Simulation summary

CdPb2S2Se2Sn [Pm, No. 6] (+1.6% biaxial strain in the (100) plane) was studied in PBEsol, where its strain-induced change in total energy equals 2.845 meV per atom and its mean in-plane stress σ∥ (positive = tensile) equals 1.186 GPa.

Experiment gives BaO3Ti (Pm-3m) at ambient pressure a volume of 12.89 Å³/atom (diffraction). cubic perovskite BaO3Ti (at 8 GPa) was studied in rigid-ion Morse (force field), where its volume equals 12.3 A^3/atom.